MoZr2N3 in No. 164 by PET-MAD-S 1.6 (machine-learned potential) => bulk modulus 237 GPa
YbSi in No. 63 by WC => mean Fermi velocity 0.713 10⁵ m/s
Ti6CN5 in No. 10, +1.12% [010]/[100] shear strain by LDA => density of states within about 0.4 eV of the Fermi level 0.375 states/eV per atom
niobium mononitride in No. 109 by PBE (remark: without LO-TO splitting) => highest zone-center phonon frequency 569 cm⁻¹
In2Al2N3P in No. 25 by r²SCAN => volume 14.9 Å³ per atom
magnesium fluoride in No. 74, relaxed from Imma by PBEsol (remark: doubtful: it includes the strain energy of another functional's geometry) => energy relative to the rutile structure 126.2 meV/atom
BaCaTi2O6 in No. 187 by PBE => formation energy -2.86 eV per atom
yttrium dicarbide in No. 191, fixed YB2 cell by rSCAN (remark: doubtful) => mean Fermi velocity 7.107 10⁵ m/s
hafnium trisulfide in No. 11 by PBE+D3(BJ) (remark: without LO-TO splitting) => highest zone-center phonon frequency 506 cm⁻¹ [experiment: highest zone-centre phonon 525 cm⁻¹ (ZrSe3 type, Bu mode, S-S pair stretch, infrared transmission)]
ZnSe in P63mc, on the lattice of ZnS by LDA => bulk modulus 132 GPa [experiment: unstrained ZnSe (F-43m): bulk modulus 61.8 GPa]
Al2PSb in P-4m2, +1.2% uniaxial strain along [100] by rev-vdW-DF2 => theoretical band gap 0.59 eV
strontium hafnate in No. 127 by PBE => formation energy -3.40 eV per atom [experiment: SrHfO3 (monoclinic): formation enthalpy -1827 kJ/mol]
marcasite FeS2 in Pnnm by LDA (remark: without LO-TO splitting) => highest zone-center phonon frequency 494 cm⁻¹ [experiment: highest zone-centre phonon 455 cm⁻¹ (Raman scattering)]
WMo3S8 in No. 25, +2% equibiaxial strain in (010) by GFN1-xTB (tight binding) (remark: doubtful: it relaxed to a cell whose proportions differ from the given one's by over 8%) => volume 18.2 Å³ per atom
VSnS4, two-dimensional crystal by LDA (VWN) => net magnetic moment 0.09 μB per atom
Lu2Ge2O5 in No. 164, external pressure of 6 GPa by PBE => mean electron effective mass 0.35 electron masses
ZrTi3O8 in No. 21 by PBE (remark: doubtful) => hole mass (harmonic mean over directions) 2.420 m_e
Zr5SiN8 in No. 166 by HSE06@PBE => theoretical smallest direct gap 2.206 eV
PdCuSnBi in No. 156 by LAK => density of states within about 0.2 eV of the Fermi level 0.355 states/eV per atom, mean Fermi velocity 9.953 10⁵ m/s
AuSi4 in Ccce, at 5 GPa by PBEsol => lattice constant a 5.525 Å, lattice constant b 9.981 Å, lattice constant c 5.566 Å, density 6.693 g/cm³, mean distance to the nearest neighbour 2.416 Å, shortest distance from Si to its first shell of neighbours 2.385 Å
CsLiSO in P3m1, on the lattice of RbLiSO by r²SCAN => theoretical smallest direct gap 1.406 eV
Ta3Hf2C5 in No. 139 by LAK (remark: doubtful: it includes the strain energy of another functional's geometry) => formation energy -0.84 eV per atom
B1 yttrium arsenide by r²SCAN (remark: without LO-TO splitting) => highest zone-center phonon frequency 177 cm⁻¹
RhPb in No. 194, fixed RhSn cell by PBEsol (remark: without LO-TO splitting) => highest zone-center phonon frequency 199 cm⁻¹
ZrMoMn in No. 38 by PBE => lattice constant a 8.364 Å, lattice constant b 5.237 Å, lattice constant c 9.021 Å
Cd3SSe2 in Cm by PBE+D3(BJ) => theoretical band gap 0.58 eV
RhPtO4 in No. 65 by LDA (remark: doubtful: it includes the strain energy of another functional's geometry) => formation energy -1.07 eV per atom
hcp platinum in No. 194 by PBE => mean Fermi velocity 3.439 10⁵ m/s
Na2H2AsCl in No. 6 by PBE+SOC (remark: doubtful: it includes the strain energy of another functional's geometry) => formation energy -0.66 eV per atom
InGa4As5 in I-4m2, -3% biaxial strain in the (110) plane by PBEsol (remark: doubtful: the gap is so narrow that the bands may be inverted) => hole mass (harmonic mean over directions) 0.045 m_e
Ba2CrReO6 in Fm-3m by PBEsol (remark: doubtful) => density 8.174 g/cm³, mean distance to the nearest neighbour 2.141 Å, lattice constant a 7.909 Å, mean distance from the Ba site to its 12 nearest neighbours 2.796 Å
EuIn2Si2 in No. 99, under uniaxial strain of +1.2% in the [001] direction by PBEsol => largest spin moment on one atom 6.571 μB, energy relative to the unstrained cell 0.484 meV/atom, uniaxial stress, positive in tension 0.649 GPa